Calculated properties

| formula | symmetry | system | functional | remark | result | expt. |
|---|---|---|---|---|---|---|
| Mo4SeTe7 | P3m1 | - | GGA-PBE | - | direction-averaged hole mass mh (harmonic mean) 1.468 m_e | - |
| O5TaV | Cmcm, #63 | - | GGA-PBE | - | mean atomic volume 16.4 Å³ per atom | O5TaV (Pnma): volume = 16.19 Å³/atom (diffraction) |
| w-boron nitride | - | - | GGA-PBEsol | - | C33 1052 GPa; C44 333.1 GPa | - |
| FNi2P | R-3m, #166 | - | GGA-PBEsol | - | electronic density of states near the Fermi level (within about 0.2 eV) 0.374 states/eV per atom; mean Fermi velocity ⟨vF⟩ 2.437 10⁵ m/s | - |
| anatase-type tin(IV) oxide | - | - | PBE0 | - | calculated minimum direct band gap 4.723 eV | SnO2 (P42/mnm): band gap = 3.6 eV (bulk) |
| YGaN2 | R-3m | - | MACE-MPA-0 (machine-learned potential) | without LO-TO splitting | maximum zone-center phonon frequency (no LO-TO splitting) 541 1/cm | - |
| NaTlZn2H6 | P4/mmm | at 5 GPa | GGA-PBEsol | - | mean atomic volume 9.7 Å³ per atom | - |
| AlB7N8 | Pmm2 | - | r²SCAN+D3(BJ) | - | calculated energy band gap 2.88 eV | - |
| MoS8W3 | P-6m2, #187 | - | PBE+D3(BJ) | without LO-TO splitting | maximum zone-center phonon frequency (no LO-TO splitting) 467 1/cm | - |
| GeSi4Sn | P3m1, #156 | - | GGA-PBE | - | softest optical mode frequency at q = 0 (negative if unstable) 61.59 1/cm | - |
| CsPbCl2Br | P4/mmm | - | GGA-PBE | - | E_f -1.51 eV per atom | - |
| ZrNBr | Pmmn | - | r²SCAN+D3(BJ) | - | a 3.610 Å; cell length b 4.104 Å; c-axis length 8.700 Å; ρ 4.769 g/cm^3; average nearest-neighbor distance 2.346 Å; shortest Zr–neighbor distance in the first coordination shell 2.141 Å | a = 4.116, b = 3.581, c = 8.701 Å (on the paper's own axes) |
| Cr2Si2Th | I4/mmm, #139 | +2% isotropic strain within the (001) plane | GGA-PBEsol | - | a 4.107 Å; c-axis length 10.16 Å; ρ 7.598 g/cm^3; average nearest-neighbor distance 2.582 Å; shortest Th–neighbor distance in the first coordination shell 3.152 Å; largest Th–ligand distance in the first coordination shell 3.267 Å | unstrained Cr2Si2Th (Cr2Si2Th type, I4/mmm): a = 4.043, c = 10.577 Å (X-ray diffraction), density = 7.53 g/cm³ (X-ray density, X-ray diffraction) |
| K4CrPtF12 | R-3m | +1.5% biaxial strain in the (0001) plane | HSEsol | - | calculated energy band gap 0.00 eV | - |
| MnFeNi6 | P4/mmm | +2% biaxial strain in the (001) plane | GGA-PBE | - | out-of-plane strain normal to (001) -2.268 % | - |
| spinel trisilicon tetranitride | - | at a pressure of 4 GPa | PBE+D3 | - | relative enthalpy ΔH vs. the I-43d polymorph -46.29 meV/atom | - |
| CHf3N3Zr | Pm, #6 | uniaxial [100] strain of +1.6% | GGA-PBEsol | - | a 5.515 Å; cell length b 3.148 Å; c-axis length 5.441 Å; ρ 11.97 g/cm^3; average nearest-neighbor distance 2.265 Å; shortest C–neighbor distance in the first coordination shell 2.256 Å | - |
| wurtzite MgO | P63mc | +0.8% uniaxial strain along [0001] | rigid-ion Morse (force field) | without LO-TO splitting | maximum zone-center phonon frequency (no LO-TO splitting) 612 1/cm | unstrained MgO (rocksalt, Fm-3m): highest zone-centre phonon = 396 cm⁻¹ (single crystal, 300 K, infrared spectroscopic ellipsometry) |
| O12Si3Ti2Zr | P1, #1 | - | HSE03 | - | calculated energy band gap 5.62 eV | - |
| O8TiVW2 | Cm, #8 | - | r2SCAN meta-GGA | - | a 10.03 Å; cell length b 3.852 Å; c-axis length 7.783 Å; ρ 7.327 g/cm^3; average nearest-neighbor distance 1.917 Å; angle between the a and c axes of the conventional cell 116.3 deg | - |
| purple gold (AuAl2) | - | uniaxial [111] strain of +1% | GGA-PBEsol | - | mean atomic volume 18.1 Å³ per atom | unstrained AuAl2 (Fm-3m): volume = 18.00 Å³/atom (diffraction) |
| MgMn2Se3 | Cmcm, #63 | - | DFT-LDA | - | net spin moment 0.00 Bohr magnetons per atom | - |
| InGaAlP3 | Imm2 | +2% biaxial strain in the (001) plane, other dimensions held | PBE0@PBE | - | calculated minimum direct band gap 2.525 eV | - |
| spinel copper(II) gallate | - | - | GGA-PBEsol | not the ground state | ρ 6.115 g/cm^3; average nearest-neighbor distance 1.976 Å; a 8.340 Å; average distance from the Cu site to its 4 nearest neighbors 1.968 Å | density = 6.17 g/cm³ (spinel, X-ray density), a = 8.304 Å (spinel) |
| N5VW4 | P-6m2, #187 | - | GGA-PBE | - | a 2.856 Å; c-axis length 14.24 Å; ρ 14.14 g/cm^3; average nearest-neighbor distance 2.165 Å; shortest N–neighbor distance in the first coordination shell 2.120 Å; largest N–ligand distance in the first coordination shell 2.232 Å | - |
| IrNi2PdSi4 | Pm, #6 | - | GGA-PBE | - | E_f -0.54 eV per atom | - |
| Co2Fe3Pd | P4/mmm, #123 | with the lattice vectors of Fe3Co2Ni | GGA-PBEsol | - | average nearest-neighbor distance 2.401 Å; average distance from the Pd site to its 14 nearest neighbors 2.663 Å | - |
| GePt4Si | P-6m2, #187 | - | SevenNet-0 (machine-learned potential) | doubtful: it relaxed to a cell whose proportions differ from the given one's by over 8% | softest optical mode frequency at q = 0 (negative if unstable) -158.8 1/cm | - |
| Se | C2/m | at 4.5 GPa | r2SCAN meta-GGA | - | a 6.658 Å; cell length b 3.725 Å; c-axis length 5.179 Å; ρ 6.128 g/cm^3; average nearest-neighbor distance 2.626 Å; shortest Se–neighbor distance in the first coordination shell 2.606 Å | Se (gray (metallic), hexagonal, P3121) at ambient pressure: density = 4.81 g/cm³ (293 K) |
| Bi4GdLa3Pt4 | P-43m, #215 | uniaxial [001] strain of -0.75% | MACE-MPA-0 (machine-learned potential) | - | mean atomic volume 27.3 Å³ per atom | - |
| MgO2Sn | P4mm, #99 | - | vdW-DF2 | - | calculated minimum direct band gap 2.160 eV | - |
| LiWO3 | R-3c | - | GGA-PBE | - | electronic density of states near the Fermi level (within about 0.2 eV) 0.281 states/eV per atom; modulus of rigidity (Hill average) 90.61 GPa; VRH-averaged elastic modulus E 224.1 GPa; C11 259.9 GPa; C12 44.17 GPa; C13 107.0 GPa | - |